DFT results

[DFT (PBEsol)] orthorhombic AuRb2As (Cmcm, No. 63), with the lattice vectors of Cs2AuAs (remark: without LO-TO splitting): ω_max(Γ) = 200 1/cm
[DFT (PBEsol)] trigonal Cd3Mg3S4Te2 (P3m1, No. 156) (remark: without LO-TO splitting): ω_max(Γ) = 380 1/cm
[HSE06 hybrid DFT] cubic RhV (Pm-3m, No. 221) (remark: without LO-TO splitting): ω_max(Γ) = 188 1/cm
[r2SCAN meta-GGA] Be2Zn3S2Se3 (R3m) (remark: without LO-TO splitting): ω_max(Γ) = 587 1/cm
[Tersoff (force field)] zinc-blende SiGe, +2.4% strain applied along the [001] axis (remark: without LO-TO splitting): ω_max(Γ) = 445 1/cm; vs experimental value: Si0.5Ge0.5 (diamond-type random alloy, Fd-3m): highest zone-centre phonon 490 cm⁻¹ (film, 300 K, Raman scattering)
[r2SCAN meta-GGA] Pb5SnS2Te4 (Pm), -1.2% biaxial strain in the (100) plane (remark: without LO-TO splitting): ω_max(Γ) = 180 1/cm
[rev-vdW-DF2] tetradymite-type Bi2Te2Se (R-3m, No. 166), applied [11-20]–[1-100] shear of +3.6% (remark: without LO-TO splitting): ω_max(Γ) = 145 1/cm; vs experimental value: unstrained Bi2Te2Se (R-3m): highest zone-centre phonon 154.7 cm⁻¹ (4 K, Raman scattering)
[DFT (PBEsol)] cubic PtTe2 (Pa-3, No. 205) (remark: without LO-TO splitting): ω_max(Γ) = 160 1/cm
[SevenNet-0 (machine-learned potential)] tetragonal CuLaOTe (P4/nmm, No. 129) (remark: without LO-TO splitting): ω_max(Γ) = 419 1/cm
[PET-OMat-S (machine-learned potential)] orthorhombic Al3Ni5 (Cmmm, No. 65) (remark: without LO-TO splitting): ω_max(Γ) = 394 1/cm
[DFT (PBEsol)] rhombohedral Mo2ZrN3 (R32, No. 155) (remark: without LO-TO splitting): ω_max(Γ) = 652 1/cm
[PET-OMAD-S (machine-learned potential)] wolframite-type WMgO4 (P2/c, No. 13), biaxial ε_∥ = -1%, (001) plane (remark: without LO-TO splitting): ω_max(Γ) = 906 1/cm; vs experimental value: unstrained WMgO4 (wolframite, P2/c): highest zone-centre phonon 916.8 cm⁻¹ (298 K, highest Raman-active mode, Ag; infrared modes not listed, Raman spectroscopy)
[rVV10] GeBi2Te4 (R-3m), +0.75% uniaxial strain along [1-100] (remark: without LO-TO splitting): ω_max(Γ) = 139 1/cm; vs experimental value: unstrained GeBi2Te4 (R-3m): highest zone-centre phonon 159.8 cm⁻¹ (single crystal, 4 K, Raman scattering)
[r2SCAN meta-GGA] trigonal SrSiSO6 (P312, No. 149) (remark: without LO-TO splitting): ω_max(Γ) = 899 1/cm
[HISS] orthorhombic Ru2V (Immm, No. 71), with the lattice vectors of VNi2 (remark: without LO-TO splitting): ω_max(Γ) = 358 1/cm
[HSE06 hybrid DFT] monoclinic AlPO4 (P21, No. 4) (remark: without LO-TO splitting): ω_max(Γ) = 1282 1/cm
[HSE06 hybrid DFT] hexagonal CSi3 (P-6m2, No. 187) (remark: without LO-TO splitting): ω_max(Γ) = 791 1/cm
[r2SCAN meta-GGA] monoclinic BiMg4PN6 (Cm, No. 8) (remark: without LO-TO splitting): ω_max(Γ) = 917 1/cm
[MACE-MPA-0 (machine-learned potential)] orthorhombic TlRb2PO4 (Imm2, No. 44) (remark: without LO-TO splitting): ω_max(Γ) = 948 1/cm
[MACE-MPA-0 (machine-learned potential)] ZnPd2Cu (Fm-3m) (remark: without LO-TO splitting): ω_max(Γ) = 185 1/cm
[DFT (PBEsol)] orthorhombic Pt2Ta (Immm, No. 71), at a pressure of 6 GPa (remark: without LO-TO splitting): ω_max(Γ) = 180 1/cm
[DFT (PBEsol)] tetragonal VNi2AgS4 (P-42m, No. 111) (remark: without LO-TO splitting): ω_max(Γ) = 446 1/cm
[DFT (PBEsol)] trigonal Ru2BaO6 (P-31m, No. 162) (remark: without LO-TO splitting): ω_max(Γ) = 657 1/cm
[PET-MAD-S 1.6+D3(BJ) (machine-learned potential)] tetragonal ZnBeMg2Se4 (I-42m, No. 121) (remark: without LO-TO splitting): ω_max(Γ) = 470 1/cm
[DFT (PBEsol)] hexagonal SnAuV4C2 (P-6m2, No. 187) (remark: without LO-TO splitting): ω_max(Γ) = 707 1/cm
[rVV10] tetragonal HgTi2 (I4/mmm, No. 139) (remark: without LO-TO splitting): ω_max(Γ) = 246 1/cm
[EAM (force field)] tetragonal Mo3Ta2Ti (P4/mmm, No. 123) (remark: without LO-TO splitting): ω_max(Γ) = 245 1/cm
[HSE06 hybrid DFT] monoclinic ScNa2PS4 (P2/m, No. 10) (remark: without LO-TO splitting): ω_max(Γ) = 378 1/cm
[DFT (PBEsol)] orthorhombic MnNb5 (Cmmm, No. 65) (remark: without LO-TO splitting): ω_max(Γ) = 256 1/cm
[DFT-LDA] P2Te5 (Fdd2) (remark: without LO-TO splitting): ω_max(Γ) = 303 1/cm
[HSE06 hybrid DFT] orthorhombic AgIrCaBaN (Imma, No. 74), (001) biaxial strain, ε_∥ = +1%, ε_⊥ = 0 (remark: without LO-TO splitting): ω_max(Γ) = 772 1/cm
[HSE06 hybrid DFT] rhombohedral TiLuN2 (R-3m, No. 166) (remark: without LO-TO splitting): ω_max(Γ) = 620 1/cm